Calculated properties

- MgCu2SnTe4 (space group Amm2): HSE06 hybrid DFT calculated bandgap 0.00 eV
- Ga₅N₃O₃ (space group Pmm2, orthorhombic): evGW0@r²SCAN calculated bandgap 3.73 eV
- SrCaMg4Al4N8 (space group P1): HSE06 hybrid DFT calculated bandgap 3.52 eV
- trigonal ZrLi₂F₆: HSE06 hybrid DFT calculated bandgap 9.15 eV
- SnPbMgTe₃ (space group P3m1, trigonal): DFT (PBEsol) calculated bandgap 0.00 eV
- C4H10Cl2N6O4Zn (space group P21/c), at 2 GPa: DD-RSH-CAM calculated bandgap 8.49 eV
- Zn₃Al₃Si₂TaO₁₄ (space group P321, trigonal): GW (G0W0@HSE06) calculated bandgap 6.16 eV
- SnGaKS₄ (space group I-4, tetragonal): DD-r²SCANH calculated bandgap 4.25 eV; vs expt.: SnGaKS4 (cubic, Pa-3): band gap = 2.1 eV
- Al₂Mg₃P₄ (space group C2/c, monoclinic), under 6 GPa: GLLB-SC calculated bandgap 2.40 eV
- Zn3Hg3S4Te2 (space group P3m1), on the lattice of Cd3Hg3S4Te2: DFT (PBEsol) calculated bandgap 0.00 eV
- Sc₂In₃N₅ (space group C2/m, monoclinic), +3% strain applied along the [001] axis: HSE06 hybrid DFT calculated bandgap 2.15 eV
- UGe₂ (space group Cmmm, orthorhombic), under biaxial strain of +1.5% in the (100) plane: HSE06 hybrid DFT calculated bandgap 0.00 eV; vs expt.: unstrained UGe2 (Cmmm): band gap = 0 eV (a metal, no gap)
- Pd₇Ta (space group Fm-3m, cubic): mBEEF calculated bandgap 0.00 eV
- PbZn4S3Te2 (space group I4/mmm), on the lattice of PbCd4S3Te2: DFT (PBEsol) calculated bandgap 0.00 eV
- WNa₄O₅ (space group I4, tetragonal): DFT (PBEsol) calculated bandgap 3.65 eV
- Au₂NiCo₃Mn₂N (space group Fmm2, orthorhombic), -2.25% biaxial strain parallel to (001), zero out-of-plane strain: HSEsol calculated bandgap 0.00 eV
- PtCo₆Ir (space group P-6m2, hexagonal): HISS calculated bandgap 0.00 eV
- Hg₃MgS₄ (space group R3m, rhombohedral): HSE06 hybrid DFT calculated bandgap 0.97 eV
- Ba2NbO4 (space group I4/mmm): LAK calculated bandgap 0.00 eV
- MgCd₅SSe₅ (space group P3m1, trigonal): DFT (PBEsol) calculated bandgap 0.73 eV
- ZnMgSc₆N₂ (space group R32, rhombohedral): HSE06 hybrid DFT calculated bandgap 0.00 eV
- HgLi₂SiSSe₃ (space group Cm, monoclinic), Cm site ordering, fraction of unlike pairs = 67%: PBE0 calculated bandgap 2.96 eV
- Ag₅Lu (space group C2/m, monoclinic): TM calculated bandgap 0.00 eV
- CuPdLa₂Si₄ (space group Amm2, orthorhombic): MN12-SX calculated bandgap 0.00 eV
- YLaNa₂S₄ (space group P2/m, monoclinic): HSE06 hybrid DFT calculated bandgap 3.33 eV
- Li2PtAl (space group F-43m): GW (G0W0@PBEsol) calculated bandgap 0.00 eV
- C₂H₈ClNOGe (space group P-1, triclinic): rVV10 calculated bandgap 3.49 eV
- TaAs₂ (space group C2/m, monoclinic), -1.5% strain applied along the [010] axis: HSE06 hybrid DFT calculated bandgap 0.00 eV
- Bi₂MgO₆ (space group C2/m, monoclinic): HSE06 hybrid DFT calculated bandgap 1.28 eV; vs expt.: Bi2MgO6 (P42/mnm): optical gap = 1.8 eV (diffuse reflectance)
- CdIn₆Ba₂ (space group P-3m1, trigonal): DFT (PBEsol) calculated bandgap 0.00 eV
- SnLaSbO₆ (space group P-31m, trigonal): HSE06 hybrid DFT calculated bandgap 3.72 eV
- Ga₂K₂IBr₅ (space group P1, triclinic): M05-2X calculated bandgap 3.58 eV